When CdCu2GeS4 (Pmn21) is measured, the volume is 19.85 Å³/atom (diffraction). Calculations on wurtzstannite CdCu2GeS4 with PET-OMAD-S (machine-learned potential) yield a volume of 19 Å³ per atom.